Within rSCAN, SnPt2Se6 (C2/m) (remark: doubtful: it includes the strain energy of another functional's geometry) is found to have a formation energy of -0.5 eV per atom. Sr4AsBr5 (C2/m, monoclinic) was studied in PBEsol, where its lowest optical phonon at the zone centre (negative if imaginary) equals 27.96 cm⁻¹. N (P42/mnm) was studied in vdW-DF-C09, where its hole mass (harmonic mean over directions) equals 4.103 m_e. Li2MnBr5 (Cm, monoclinic) was studied in PBEsol, where its net magnetic moment equals 0.0 μB per atom. Within DSH, Ga2S2Te (I4_1md, tetragonal) (ε_[100] = +1%, uniaxial) is found to have a theoretical band gap of 3.5 eV. Within r²SCAN, WRu4 (I4/m, tetragonal) is found to have a density of states within about 0.2 eV of the Fermi level of 0.969 states/eV per atom. LuB2C2 (P4/mbm, tetragonal) was studied in r²SCAN, where its volume equals 10 Å³ per atom. Experiment gives it a volume of 9.76 Å³/atom (diffraction). Within MVS, CrIr3 (P6_3/mmc, hexagonal) (ε_[0001] = +0.75%, uniaxial) is found to have a density of states within about 0.2 eV of the Fermi level of 0.769 states/eV per atom, a spin polarisation near the Fermi level of 25.65 % and a largest spin moment on one atom of 2.305 μB. Within PBEsol, InAu2Bi (Pmmn, orthorhombic) is found to have a density of states within about 0.4 eV of the Fermi level of 0.381 states/eV per atom. Within HSE06+D3, CO2 (carbon dioxide) (Pbcn, orthorhombic) is found to have a lattice constant c of 5.949 Å, a density of 1.574 g/cm³, a mean distance to the nearest neighbour of 1.162 Å, a shortest distance from C to its first shell of neighbours of 1.162 Å and a longest distance from C to its first shell of neighbours of 1.162 Å. Measurements on CO2 (solid, Pa-3) find a density of 1.563 g/cm³ (dry ice). Within r²SCAN, InB3N4 (R3m, rhombohedral) is found to have a density of 5.278 g/cm³, a mean distance to the nearest neighbour of 1.589 Å, a lattice constant a of 2.791 Å, a lattice constant c of 28.44 Å and a mean distance from the B site to its 4 nearest neighbours of 1.649 Å. NiPdCu4Zn6 (I4/mmm) was studied in HSE06, where its theoretical band gap equals 0.0 eV. Within r²SCAN, MnFe3Co3Pt (Pmm2, orthorhombic) (+0.8% biaxial strain parallel to (010)) is found to have a longest distance from Co to its first shell of neighbours of 3.050 Å and a strain normal to the (010) plane of -0.526 %. PdNi8CuSn2 (P3m1, trigonal) was studied in mBEEF (remark: doubtful: it includes the strain energy of another functional's geometry), where its formation energy equals 0.0 eV per atom. Sc2NbMo3 (R-3m, rhombohedral) was studied in r²SCAN, where its volume equals 19 Å³ per atom. As4N6O (Pnnm, orthorhombic) (lattice parameters set to P4N6O values) was studied in r²SCAN, where its hole mass (harmonic mean over directions) equals 1.811 m_e.